{"compound": "In2GaB2AlAs6", "space_group": "Cm", "method": "DFT-PBEsol", "density [g/cc]": 5.275, "average nearest-neighbor distance [angstrom]": 2.242, "a-axis length [angstrom]": 12.94, "lattice constant b [angstrom]": 3.835, "length of lattice vector c [angstrom]": 11.24, "conventional unit cell angle β [deg]": 115.8}
{"compound": "low cristobalite (SiO2)", "system": "neutral O monovacancy, 24-atom cell, Si-rich", "method": "DFT (LDA)", "formation energy [eV]": 0.85}
{"compound": "alpha-SnSe", "space_group": "Pnma, orthorhombic", "system": "nanosheet, 1 layer", "method": "rev-vdW-DF2", "average nearest-neighbor distance [angstrom]": 2.722, "thickness between the outermost atoms [angstrom]": 2.804, "a-axis length [angstrom]": 4.271, "lattice constant b [angstrom]": 4.343}
{"compound": "Ga2AlSb3", "space_group": "I-4m2", "system": "under -1% of biaxial strain in the (001) plane", "method": "DFT-PBEsol", "a-axis length [angstrom]": 4.300, "length of lattice vector c [angstrom]": 18.51}
{"compound": "HfPtSi2", "space_group": "Pmc21", "system": "(010) surface, 13.6 Å film", "method": "DFT-r2SCAN", "remark": "doubtful: it includes the strain energy of another functional's geometry", "γ_surf [J/m²]": 2.63}
{"compound": "AlN", "space_group": "F-43m", "system": "(110) surface, 6.2 Å film", "method": "DFT-PBEsol", "average nearest-neighbor distance [angstrom]": 1.830, "extent of the slab's atomic coordinates along the surface normal [angstrom]": 4.645, "shortest interatomic contact [angstrom]": 1.794}
{"compound": "δ-GaSe", "space_group": "P6_3mc, hexagonal", "system": "nanosheet, 1 layer", "method": "PBE+D4", "cleavage energy [J/m²]": 0.34}
{"compound": "Ge1 Sb4 Sn1 Te8", "space_group": "Cm, monoclinic", "system": "nanosheet, 1 layer", "method": "r2SCAN+rVV10", "remark": "doubtful", "conduction band minimum below the vacuum level [eV]": 4.36}
{"compound": "Al4 Ga2 Se3 Te3", "system": "nanosheet", "method": "PET-OMAD-S (machine-learned potential)", "frequency of the highest optical mode at Γ in the computed cell [cm-1]": 425.2}
{"compound": "Cd1 O4 Zn3", "space_group": "P3m1, trigonal", "method": "DFT-PBEsol", "a-axis length [angstrom]": 3.299, "length of lattice vector c [angstrom]": 10.90}
{"compound": "B2 ScAg", "space_group": "Pm-3m", "method": "DFT (LDA)", "density of states N(E) averaged over approximately EF ± 0.4 eV [states/eV per atom]": 0.945}
{"compound": "Co1 Cu4 Ni1", "space_group": "R-3m, rhombohedral", "system": "neutral antisite Cu on the Ni sublattice, 24-atom cell, from the pure elements", "method": "PET-OMat-S (machine-learned potential)", "formation energy [eV]": -0.20}
{"compound": "Al1 As2 Ga1", "space_group": "Pmn2_1, orthorhombic", "system": "(100) surface plane, 6.0 Å film", "method": "DFT-r2SCAN", "ionization potential (IP) [eV]": 5.47}
{"compound": "Cd6 S1 Se5", "space_group": "R3, rhombohedral", "system": "neutral Cd monovacancy (site 4 of 4), 24-atom cell", "method": "DFT-PBEsol", "remark": "doubtful: the moment doesn't fit the electron count, so bands are partly filled on this k-mesh", "M_tot per cell [μB]": 1.026, "largest on-site spin moment [μB]": 0.125}
{"compound": "Ge3 N8 Si3", "space_group": "Pm, monoclinic", "method": "DFT-HSE06", "theoretical largest Eg near the Fermi energy [eV]": 4.835, "theoretical energy gap between occupied and unoccupied states [eV]": 4.835}
{"compound": "Al3 As3 In3 P2 Sb1", "space_group": "P31m, trigonal", "method": "r2SCAN+D3(BJ)", "incompressibility [GPa]": 69}
{"compound": "HfGe2", "space_group": "Cmcm", "observed": "a = 3.793 Å (polycrystal, powder X-ray diffraction, on the paper's own axes)", "method": "DFT (LDA)", "a-axis length [angstrom]": 3.745, "lattice constant b [angstrom]": 14.65, "length of lattice vector c [angstrom]": 3.715, "density [g/cc]": 10.55, "average nearest-neighbor distance [angstrom]": 2.643, "shortest interatomic contact [angstrom]": 2.577}
{"compound": "ScAlN2", "space_group": "P4/mmm", "method": "DFT-PBE", "incompressibility [GPa]": 212}
{"compound": "Bi2 Ge1 Sb2 Te7", "space_group": "P3m1, trigonal", "method": "HSE06@PBE", "theoretical largest Eg near the Fermi energy [eV]": 0.428, "theoretical energy gap between occupied and unoccupied states [eV]": 0.428}
{"compound": "Ba1 Ca1 Mg8 Y2", "space_group": "P3m1, trigonal", "method": "DFT-PBEsol", "formation enthalpy [eV per atom]": -0.06}
{"compound": "C1 Ca2 Si3", "space_group": "R32, rhombohedral", "method": "r2SCAN+D3(BJ)", "density of states N(E) averaged over approximately EF ± 0.4 eV [states/eV per atom]": 0.243}
{"compound": "Al1 Cu1 Ti2", "space_group": "Pmmm, orthorhombic", "system": "neutral N at an interstitial site, 32-atom cell, from the pure elements", "method": "DFT-PBE", "formation energy [eV]": -2.41}
{"compound": "O2 Zr1", "space_group": "P4_2/nmc, tetragonal", "observed": "volume 11.16 Å³/atom (diffraction)", "method": "DFT-PBE", "average volume per atom [Å^3/atom]": 11.5}
{"compound": "Sn2GeSi", "space_group": "R3m", "method": "DFT-PBE", "a-axis length [angstrom]": 4.315, "length of lattice vector c [angstrom]": 21.69}
{"compound": "Ag1 H4 In1 Na2 O4", "space_group": "I-42m, tetragonal", "method": "PBE+D3(BJ)", "harmonic average of the effective mass of holes over crystal directions [m₀]": 0.249}
{"compound": "PdNiGe", "space_group": "Amm2", "system": "(010) surface, 16.6 Å film", "method": "DFT-PBE", "theoretical bandgap energy [eV]": 0.00}
{"compound": "Hf2S2SeTe", "space_group": "P3m1", "method": "DFT-PBEsol", "remark": "doubtful: it includes the strain energy of another functional's geometry", "formation enthalpy [eV per atom]": -1.33}
{"compound": "Ge1 Se1 Sn2 Te2", "space_group": "P3m1, trigonal", "method": "revPBE", "theoretical largest Eg near the Fermi energy [eV]": 0.251, "theoretical energy gap between occupied and unoccupied states [eV]": 0.251}
{"compound": "Hg1 S3 Se3 Zn5", "space_group": "P3m1, trigonal", "system": "Mg on the Zn site (site 1 of 5), 1 in 15", "method": "DFT (LDA)", "remark": "doubtful: it includes the strain energy of another functional's geometry", "substitution energy E_sub [eV]": -1.27}
{"compound": "SiGe5N8", "space_group": "R-3m", "method": "TPSS", "remark": "doubtful: it includes the strain energy of another functional's geometry", "enthalpy of mixing ΔH_mix from the Fd-3m end members Si3N4 and Ge3N4 [meV per atom]": 7.001}
{"compound": "As1 In1", "space_group": "R-3m, rhombohedral", "system": "Sn on the In site, under +0.8% of biaxial strain in the (111) plane, 25% Sn", "method": "DFT (LDA)", "density of states N(E) averaged over approximately EF ± 0.4 eV [states/eV per atom]": 0.475}
{"compound": "c-BN", "system": "(110) surface plane, 7.6 Å film", "method": "DFT-r2SCAN", "ionization potential (IP) [eV]": 6.81}